Computed values

GdKTe2 (R-3m) was studied in PBEsol, where its lattice parameter a equals 4.462 angstrom, its lattice parameter c equals 24.27 angstrom, its mass density equals 5.376 g/cm^3, its mean distance to the closest neighbouring atom equals 3.188 angstrom, its minimum first-shell distance around Te equals 3.092 angstrom and its longest Te–neighbour distance in the first coordination sphere equals 3.477 angstrom. Measurements on it find a = 4.497, c = 24.433 Å (diffraction).
SnGa5Ba5 (P-6m2) (+2.4% biaxial strain in the (0001) plane) was studied in r²SCAN, where its lattice parameter a equals 6.214 angstrom, its lattice parameter c equals 10.66 angstrom, its mass density equals 5.376 g/cm^3, its mean distance to the closest neighbouring atom equals 3.136 angstrom, its minimum first-shell distance around Ba equals 3.499 angstrom and its longest Ba–neighbour distance in the first coordination sphere equals 4.369 angstrom. As measured, unstrained SnGa5Ba5 (P-6m2) has a = 5.995, c = 10.86 Å (diffraction).
FeSr2AsO6 (I4/m) (spins alternating (110) planes) was studied in PBEsol, where its lattice parameter a equals 5.452 angstrom, its lattice parameter c equals 7.664 angstrom, its mass density equals 5.861 g/cm^3 and its mean distance to the closest neighbouring atom equals 2.030 angstrom.
Within PBEsol, TaCo2Al (Fm-3m) is found to have a lattice parameter a of 5.887 angstrom, a mass density of 10.61 g/cm^3, a mean distance to the closest neighbouring atom of 2.549 angstrom, a minimum first-shell distance around Co of 2.549 angstrom and a longest Co–neighbour distance in the first coordination sphere of 2.549 angstrom. In the lab, TaCo2Al (Fm-3m) shows a = 5.927 Å (L2_1 (Heusler)).
Within HSE06, CsY2F7 (Cmmm) is found to have a lattice parameter a of 7.015 angstrom, a lattice constant b of 11.60 angstrom, a lattice parameter c of 4.389 angstrom, a mass density of 4.127 g/cm^3 and a mean distance to the closest neighbouring atom of 2.303 angstrom.
Bi2CN2O2 (P-3m1) was studied in HSE06, where its lattice parameter a equals 3.918 angstrom, its lattice parameter c equals 8.190 angstrom, its mass density equals 7.474 g/cm^3, its mean distance to the closest neighbouring atom equals 1.823 angstrom, its minimum first-shell distance around N equals 1.226 angstrom and its longest N–neighbour distance in the first coordination sphere equals 1.226 angstrom.
Sc4RhCo2Hg (R-3m) was studied in PBEsol, where its lattice parameter a equals 4.531 angstrom, its lattice parameter c equals 22.46 angstrom, its mass density equals 7.501 g/cm^3, its mean distance to the closest neighbouring atom equals 2.680 angstrom, its minimum first-shell distance around Hg equals 2.833 angstrom and its longest Hg–neighbour distance in the first coordination sphere equals 3.247 angstrom.
HfClI3 (P6_3mc) was studied in HSE06+D3, where its lattice parameter a equals 8.952 angstrom, its lattice parameter c equals 7.102 angstrom, its mass density equals 4.007 g/cm^3 and its mean distance to the closest neighbouring atom equals 2.508 angstrom.
Mo3Nb2Ti (Cmmm) (+0.75% biaxial strain in the (010) plane) was studied in r²SCAN, where its lattice parameter a equals 4.555 angstrom, its lattice constant b equals 13.43 angstrom, its lattice parameter c equals 3.224 angstrom, its mass density equals 8.782 g/cm^3, its mean distance to the closest neighbouring atom equals 2.749 angstrom and its minimum first-shell distance around Mo equals 2.738 angstrom.
Within r²SCAN, Al3Ru (P6_3/mmc) is found to have a lattice parameter a of 4.206 angstrom, a lattice parameter c of 7.949 angstrom, a mass density of 4.965 g/cm^3, a mean distance to the closest neighbouring atom of 2.521 angstrom, a minimum first-shell distance around Ru of 2.428 angstrom and a longest Ru–neighbour distance in the first coordination sphere of 2.783 angstrom.
Within r²SCAN+D3(BJ), 2H-NbS2 (P63/mmc) (+1.5% uniaxial strain along [1-100]) is found to have a lattice parameter a of 3.364 angstrom, a lattice parameter c of 11.91 angstrom, a mass density of 4.514 g/cm^3, a mean distance to the closest neighbouring atom of 2.471 angstrom, a minimum first-shell distance around S of 2.471 angstrom and a longest S–neighbour distance in the first coordination sphere of 2.481 angstrom. As measured, unstrained NbS2 (hexagonal P63/mmc) has a = 3.324, c = 11.96 Å. As measured, unstrained NbS2 (hexagonal, P63/mmc) has a density of 4.41 g/cm³.
Within r²SCAN, CdAg4La5 (P4/mmm) is found to have a lattice parameter a of 3.825 angstrom, a lattice parameter c of 19.32 angstrom, a mass density of 7.278 g/cm^3, a mean distance to the closest neighbouring atom of 3.311 angstrom, a minimum first-shell distance around Ag of 3.299 angstrom and a longest Ag–neighbour distance in the first coordination sphere of 3.321 angstrom.
SnHfSSe3 (Cm) was studied in r²SCAN+rVV10, where its lattice parameter a equals 13.96 angstrom, its lattice constant b equals 3.745 angstrom, its lattice parameter c equals 6.554 angstrom, its mass density equals 6.182 g/cm^3, its mean distance to the closest neighbouring atom equals 2.612 angstrom and its conventional-cell β equals 117.4 °.
Cr3V3Sb2 (R32) (at 20 GPa) was studied in r²SCAN, where its lattice parameter a equals 6.632 angstrom, its lattice parameter c equals 8.136 angstrom, its mass density equals 8.879 g/cm^3, its mean distance to the closest neighbouring atom equals 2.411 angstrom, its minimum first-shell distance around Sb equals 2.604 angstrom and its longest Sb–neighbour distance in the first coordination sphere equals 2.644 angstrom.
Al5Sc4Mg (P4/mmm) (+1.5% biaxial strain in the (001) plane) was studied in r²SCAN, where its lattice parameter a equals 3.238 angstrom, its lattice parameter c equals 18.36 angstrom, its mass density equals 2.924 g/cm^3, its mean distance to the closest neighbouring atom equals 2.926 angstrom, its minimum first-shell distance around Mg equals 2.871 angstrom and its longest Mg–neighbour distance in the first coordination sphere equals 3.238 angstrom.
Within PBEsol, Ni2CuSe6 (C2/m) (+1% uniaxial strain along [010]) (remark: doubtful: the k-mesh, or the interpolation on it, may be too coarse) is found to have a lattice parameter a of 11.19 angstrom, a lattice parameter c of 7.784 angstrom, a mass density of 6.942 g/cm^3, a mean distance to the closest neighbouring atom of 2.382 angstrom, a minimum first-shell distance around Cu of 2.454 angstrom and a longest Cu–neighbour distance in the first coordination sphere of 2.488 angstrom.
Within r²SCAN, PtCeSi (I4_1md) is found to have a lattice parameter a of 4.119 angstrom, a lattice parameter c of 14.66 angstrom, a mass density of 9.705 g/cm^3, a mean distance to the closest neighbouring atom of 2.650 angstrom, a minimum first-shell distance around Ce of 3.147 angstrom and a longest Ce–neighbour distance in the first coordination sphere of 3.218 angstrom. In experiments on it, a = 4.202, c = 14.484 Å (LaPtSi type).
Within r²SCAN, Tl2BiO5 (C2/c) (-0.75% uniaxial strain along [100]) is found to have a lattice parameter a of 11.45 angstrom, a lattice constant b of 5.813 angstrom, a lattice parameter c of 7.810 angstrom, a mass density of 9.497 g/cm^3, a mean distance to the closest neighbouring atom of 2.191 angstrom and a minimum first-shell distance around O of 2.164 angstrom.
Within r²SCAN, Pd5Y2Si2 (P4/mmm) is found to have a lattice parameter a of 4.135 angstrom, a lattice parameter c of 8.975 angstrom, a mass density of 8.289 g/cm^3 and a mean distance to the closest neighbouring atom of 2.591 angstrom.
A sheet of WNbTe4 (+1% uniaxial strain in its plane, at right angles to a shortest lattice vector) was studied in r²SCAN, where its lattice parameter a equals 3.620 angstrom, its lattice constant b equals 6.336 angstrom, its mean distance to the closest neighbouring atom equals 2.748 angstrom, its thickness d from the bottommost to the topmost atom equals 3.763 angstrom, its minimum first-shell distance around Nb equals 2.785 angstrom and its longest Nb–neighbour distance in the first coordination sphere equals 2.836 angstrom.
Within r²SCAN, Al10NiCo3Ti2 (Amm2) (-0.8% uniaxial strain along [010]) is found to have a lattice parameter a of 5.495 angstrom, a lattice constant b of 5.450 angstrom, a lattice parameter c of 14.39 angstrom, a mass density of 4.631 g/cm^3, a mean distance to the closest neighbouring atom of 2.468 angstrom and a minimum first-shell distance around Al of 2.381 angstrom.
RhCo4Ir3 (P4mm) (at 4.5 GPa) was studied in r²SCAN, where its lattice parameter a equals 2.697 angstrom, its lattice parameter c equals 13.68 angstrom, its mass density equals 15.27 g/cm^3, its mean distance to the closest neighbouring atom equals 2.525 angstrom, its minimum first-shell distance around Ir equals 2.579 angstrom and its longest Ir–neighbour distance in the first coordination sphere equals 2.697 angstrom.
Ni2Pt3CoSi3 (Imm2) (+0.5% uniaxial strain along [001]) was studied in r²SCAN, where its lattice parameter a equals 2.861 angstrom, its lattice constant b equals 4.254 angstrom, its lattice parameter c equals 19.79 angstrom, its mass density equals 11.66 g/cm^3, its mean distance to the closest neighbouring atom equals 2.344 angstrom and its minimum first-shell distance around Ni equals 2.239 angstrom.
Within r²SCAN, AlPt2 (Pmma) (-2% biaxial strain in the (100) plane) is found to have a lattice parameter a of 16.71 angstrom, a lattice constant b of 3.846 angstrom, a lattice parameter c of 5.354 angstrom, a mass density of 16.11 g/cm^3, a mean distance to the closest neighbouring atom of 2.578 angstrom and a minimum first-shell distance around Al of 2.491 angstrom. In the lab, AlPt2 (Pmma) shows a = 16.297, b = 3.921, c = 5.439 Å (on the paper's own axes).